Simulation summary

Compound  Space group  Case  Functional  Remark  Result  lab value
AlB2N3  Fmm2, orthorhombic  under an applied pressure of 1 GPa  DFT-LDA  -  theoretical energy band gap 2.4 eV  -
GaAlP2  P-4m2, tetragonal  (001)-plane biaxial strain: +1%  GFN1-xTB (tight binding)  -  elastic strain energy 1.284 meV/atom; average of the two in-plane principal stresses (tension taken as positive) 0.946 GPa  -
Ni2OS  R-3m  -  PET-OMat-S (machine-learned potential)  -  VRH shear modulus G 61.38 GPa; Hill Young's modulus EH 159.2 GPa; elastic stiffness constant C11 199.7 GPa; elastic stiffness constant C12 107.8 GPa; elastic stiffness constant C13 81.55 GPa; elastic stiffness constant C33 231.4 GPa  -
CoTiF6  P4/mmm  P4/mmm order with 67% unlike pairs  GGA-PBEsol  -  density 3.165 g/cm³; average nearest-neighbor distance 1.875 angstrom  -
Sc6InN7  R-3m  -3% biaxial strain in the (0001) plane  GGA-PBEsol  doubtful  elastic strain energy 33.29 meV/atom  -
Cs2HgGeBr6  P4/mmm, tetragonal  -  GGA-PBEsol  -  average DOS within approximately ±0.4 eV of the Fermi level 0.073 states/eV per atom  -
TaSi4C5  R3m, rhombohedral  -  GGA-PBE  -  density 5.205 g/cm³; average nearest-neighbor distance 1.922 angstrom; lattice constant a 3.142 angstrom; c-axis length 39.55 angstrom; average nearest-neighbor distance at the 4-coordinate Ta site 2.076 angstrom  -
Pt3Hg  Pm-3m, cubic  (111)-plane biaxial strain: +1.6%  r²SCAN  -  mean atomic volume 17 Å³ per atom  -
ScAlP2  P3m1, trigonal  -  GW (G0W0 from PBE)  -  theoretical minimum direct band gap 2.741 eV  -
Cd6Se5Te  R3, rhombohedral  +2% axial strain in the [0001] direction  r2SCAN+D3(BJ)  -  harmonic mean of the directional hole effective masses 0.265 m0  -
MgHfO3  P4mm  -  SevenNet-0 (machine-learned potential)  -  heat of formation -2.9 eV atom⁻¹  -
Li2NbBiO6  R3, rhombohedral  -1% axial strain in the [0001] direction  HSE06@PBE  -  theoretical energy band gap 3.0 eV  -
B2NP  Cmm2, orthorhombic  -  GFN1-xTB (tight binding)  without LO-TO splitting  top zone-centre optical mode 1183 cm-1  -
Cu3GaO3  R32, rhombohedral  -  MACE-MPA-0 (machine-learned potential)  -  lowest zone-center optical phonon frequency (negative if imaginary) -181.3 cm-1  -
Ba3SnNb2O9  P4/mmm, tetragonal  -  r²SCAN  -  mean atomic volume 14 Å³ per atom  -
CdMg3S4  Amm2, orthorhombic  -  GGA-PBEsol  -  heat of formation -1.2 eV atom⁻¹  -
HfTa2NbC4  Cm, monoclinic  (001)-plane biaxial strain: -2.25%  DFT-LDA  -  theoretical energy band gap 0.0 eV  -
WMoSe2Te2  P-6m2, hexagonal  -  PBE+D3(BJ)  -  harmonic mean of the directional hole effective masses 0.588 m0  -
W4S5Se3  Pm, monoclinic  (001)-plane biaxial strain: +1%  HSE06@PBE  -  theoretical minimum direct band gap 1.795 eV  -
FeVO3  R3c  +1.5% biaxial strain in the (0001) plane  r²SCAN  -  total magnetic moment per atom 1.2 Bohr magnetons per atom  unstrained FeVO3 (phase not stated): saturation moment per atom 0.03 μB (4.2 K, at 11 kG, weak net moment, vibrating coil magnetometer)
NaLiMn4S8  F-43m, cubic  (110)-plane biaxial strain: -1%  GGA-PBEsol  -  largest local spin magnetic moment μ_spin 2.514 Bohr magnetons; elastic strain energy 0.918 meV/atom; average of the two in-plane principal stresses (tension taken as positive) -0.806 GPa  -
L12 TiPd3  -  at the lattice parameters of FePd3  GGA-PBEsol  -  average band velocity magnitude at EF 2.682 10⁵ m/s  -
MgZn3O4  Pmm2  at 10 GPa  GGA-PBEsol  -  mean atomic volume 11 Å³ per atom  -
Ba2ZrPbO6  Fm-3m  -2% biaxial strain in the (001) plane  GGA-PBE  doubtful  electron effective mass m* 0.37 m0  -
zinc-blende GaSb  F-43m  -  MACE-MPA-0 (machine-learned potential)  -  VRH shear modulus G 25.32 GPa; Hill Young's modulus EH 64.82 GPa; elastic stiffness constant C11 69.11 GPa; elastic stiffness constant C12 39.08 GPa; elastic stiffness constant C44 35.93 GPa; Poisson's ratio (Voigt–Reuss–Hill average) 0.280  shear modulus 34.2 GPa (isotropic average of measured elastic constants), Young's modulus 76 GPa (cubic, 298 K), C11 88.34 GPa (single crystal, 300 K), C12 40.33 GPa (298 K, ultrasonic wave velocities), C44 43.3 GPa (cubic, 298 K), Poisson's ratio 0.31 (zincblende)
Ta2Nb5N7  C2/m  -  GGA-PBE  doubtful: it includes the strain energy of another functional's geometry  heat of formation -1.0 eV atom⁻¹  -
cubic perovskite SrSnO3  -  -  MACE-MPA-0+D3(BJ) (machine-learned potential)  -  mean atomic volume 14 Å³ per atom  SrSnO3 (Pnma): volume 13.13 Å³/atom (diffraction)
LaYTa2O8  P2  -  r²SCAN  doubtful: it includes the strain energy of another functional's geometry  heat of formation -3.6 eV atom⁻¹  -
MgRuO3  C2/c, monoclinic  -  GGA-PBEsol  -  average DOS within approximately ±0.4 eV of the Fermi level 0.465 states/eV per atom; spin polarization near EF -46.71 %; largest local spin magnetic moment μ_spin 1.220 Bohr magnetons  -
GaC  P6_3/mmc, hexagonal  -  rev-vdW-DF2  -  lowest zone-center optical phonon frequency (negative if imaginary) -144.9 cm-1  -
Mg2SnGeO6  R3, rhombohedral  -  SevenNet-l3i5 (machine-learned potential)  -  incompressibility 169 GPa  -
NbFeSb half-Heusler  -  under +2.25% shear between [001] and [110]  GGA-PBEsol  -  elastic strain energy 1.974 meV/atom; shearing stress 1.643 GPa  -